{"formula": "Zn5Ga12O2N14", "sg": "Pnnm", "case": "(010)-oriented surface", "xc": "r2SCAN", "VBM depth below vacuum [eV]": 4.86}
{"formula": "ScZr4Os5", "sg": "P4/m", "case": "(501)-oriented surface", "xc": "r2SCAN", "WF [eV]": 3.53}
{"formula": "WOs3B8", "sg": "P63/mmc", "xc": "r2SCAN", "r2SCAN resistivity of a square wire of width 8 nm at 300 K [μΩ cm]": 9.9}
{"formula": "Sc2TiN3", "sg": "Immm", "xc": "Meep, on r²SCAN", "contrast for dense lines and spaces on the mask [%]": 99.1, "mask ΔBF between two pitches [nm]": 6.3}
{"formula": "NaGeN", "sg": "P63mc", "case": "(21-30)-oriented surface", "xc": "r2SCAN", "specific surface energy [J/m^2]": 0.75}
{"formula": "Rb3Na2Hg9", "sg": "Immm", "xc": "r2SCAN", "formation energy from the elements [eV/atom]": -0.27}
{"formula": "(BF3)(SeOF2)(CF4)2", "sg": "P1", "case": "(01-1) surface", "xc": "r²SCAN+D4", "specific surface energy [J/m^2]": 0.06}
{"formula": "KHg4", "sg": "I4/mmm", "case": "no spin", "xc": "r2SCAN", "volume [Å^3/atom]": 30.8}
{"formula": "Ba2Sn17", "sg": "Fd-3m", "xc": "r2SCAN", "volume [Å^3/atom]": 38.9}
{"formula": "SnGe3O8", "sg": "Cmmm", "xc": "r2SCAN", "formation energy from the elements [eV/atom]": -1.79}
{"formula": "BaLaHfIrS6", "sg": "P21", "xc": "HSEsol", "calculated E_gap [eV]": 1.64}
{"formula": "olivine Fe2GeS4", "xc": "r2SCAN", "energy gain ΔE of the spin-spiral (SS) state vs. the lowest collinear state [meV per magnetic atom]": 0.0, "magnitude of the spin-spiral wave vector q [° per nm]": 0, "deviation from collinearity of the nearest mutually rotated spins in the spin spiral [deg]": 0.00, "relative reduction in the energy cost of a spin twist due to competing magnetic couplings [%]": 45}
{"formula": "ZnCoS2", "sg": "R3m", "xc": "HSE06", "calculated E_g^dir [eV]": 2.69}
{"formula": "α-IrSn4", "case": "(10-11)-oriented surface", "xc": "r2SCAN", "WF [eV]": 4.22}
{"formula": "Ta2NbB2", "sg": "P4/mbm", "case": "(100) surface", "xc": "r2SCAN", "WF [eV]": 4.12}
{"formula": "antiferroelectric PbZrO3", "case": "(001)-oriented surface", "xc": "r2SCAN", "VBM depth below vacuum [eV]": 5.50}
{"formula": "DySb", "sg": "Fm-3m", "xc": "r2SCAN", "electrical resistivity due to phonon scattering at 300 K in the direction of highest conductivity, calculated with r²SCAN [μΩ cm]": 21.97, "resistivity anisotropy ρ_max/ρ_min (r2SCAN)": 1.00, "Ziman resistivity ρ_e-ph at T = 77 K (r²SCAN) [μΩ cm]": 3.78, "temperature coefficient of the phonon-limited resistivity at 300 K in r2SCAN [% per K]": 0.354, "r2SCAN Drude scattering time τ at 300 K [fs]": 41.3, "Drude plasma frequency calculated with r2SCAN [eV]": 2.32}
{"formula": "KMgHF2", "sg": "Pmma", "xc": "r²SCAN+rVV10", "G-modulus [GPa]": 46, "Young's modulus E [GPa]": 110}
{"formula": "Hf3CN", "sg": "R3m", "xc": "PBEsol", "density ρ [g/cm^3]": 13.23, "E_hull (compound itself excluded from the hull) [meV atom⁻¹]": 25, "N(E_F) [per eV per atom]": 0.78}
{"formula": "ZnWNF5", "sg": "P4", "xc": "r²SCANh, of the electrons alone, at long wavelengths", "optical birefringence": 0.284, "RI": 1.615}
{"formula": "LaAlTeO6", "sg": "P-6c2", "xc": "HSE06", "calculated E_g^dir [eV]": 5.88, "calculated fundamental gap including spin–orbit effects [eV]": 5.55, "density ρ [g/cm^3]": 5.59, "E_hull (compound itself excluded from the hull) [meV atom⁻¹]": -41}
{"formula": "Nb5BeSi2", "sg": "I4/mcm", "xc": "r2SCAN", "pressure coefficient of the highest zone-center phonon frequency [cm⁻¹ per GPa]": 3.24, "Grüneisen parameter γ of the highest Γ-point mode": 1.28, "dω/dP of the highest Raman-active mode [cm⁻¹ per GPa]": 3.24, "γ_min for Γ-point modes with ω > 50 cm⁻¹": 0.57, "bulk modulus under hydrostatic pressure [GPa]": 187, "frequency of the highest optical mode at q = 0 neglecting LO–TO splitting [1/cm]": 475}
{"formula": "orthorhombic ZnSnN2", "sg": "Pna21", "xc": "r²SCAN+rVV10", "calculated E_gap [eV]": 0.51}
{"formula": "BiSb3Te6", "sg": "R3m", "xc": "HSE06", "calculated E_gap [eV]": 0.54, "observed": "BiSb3Te6 (alloy, R-3m): band gap = 0.17 eV (FTIR absorption edge)"}
{"formula": "Ga2Al6P6S3", "sg": "Cmc21", "case": "(110)-oriented surface", "xc": "r2SCAN", "specific surface energy [J/m^2]": 0.70}
{"formula": "Ca3Mg6Sn2Si3", "sg": "P63/m", "case": "(11-22)-oriented surface", "xc": "r2SCAN", "remark": "may be polar", "specific surface energy [J/m^2]": 0.86}
{"formula": "K6AlO3", "sg": "P-1", "xc": "PBEsol", "formation energy from the elements [eV/atom]": -1.36}
{"formula": "Li2ScMgPbBi", "sg": "R3m", "case": "temperature: 300, grain: 50", "xc": "r2SCAN", "lattice thermal conductivity along the most conductive direction at 300 K (BTE, r2SCAN) [W/m·K]": 11.13, "isotopically pure average lattice thermal conductivity at 300 K (r2SCAN, BTE) [W/m·K]": 10.43, "relative weight of four-phonon processes in the scattering of heat-conducting phonons at 300 K (r2SCAN Boltzmann transport) [%]": 39.5, "r2SCAN BTE mean free path Λ_50 at 50% thermal conductivity accumulation at 300 K [nm]": 108.5, "aa component of the lattice thermal conductivity tensor at 300 K (BTE with r2SCAN force constants) [W/m·K]": 11.13, "lattice thermal conductivity along the b axis at 300 K (BTE, r2SCAN) [W/m·K]": 11.13}
{"formula": "Ga3OCl5", "sg": "P-1", "case": "(10-1)-oriented surface", "xc": "r²SCAN+rVV10", "specific surface energy [J/m^2]": 0.18}
{"formula": "KSe3", "sg": "C2", "xc": "r²SCAN+rVV10", "formation energy from the elements [eV/atom]": -0.54}
{"formula": "GaAl4P5", "sg": "Imm2", "xc": "Boltzmann equation in the hybrid HSE06", "wave-like tunneling fraction of κ_L at 300 K from the Boltzmann transport equation with HSE06 [%]": 0.56, "max-to-min anisotropy ratio of the phonon thermal conductivity at 300 K from HSE06 BTE calculations": 1.60, "HSE06 Boltzmann-transport lattice thermal conductivity κ_l along the poorest-conducting direction at 300 K [W/m·K]": 35.33, "mean frequency-normalised phonon linewidth at 300 K from HSE06 Boltzmann transport [%]": 0.36, "direction-averaged lattice thermal conductivity κ_lat at 300 K from the HSE06 phonon BTE [W/m·K]": 44.92, "average lattice thermal conductivity at 300 K for a grain size of 20 nm (HSE06) [W/m·K]": 6.9}
{"formula": "1T-SnSe2", "sg": "P-3m1", "xc": "PBEsol, with HSE06's band energies", "μ(m*_DOS/m_0)^(3/2) for electrons [cm²/Vs]": 190, "electron mobility along [001] (tetragonal) or [0001] (trigonal or hexagonal) [cm²/Vs]": 190}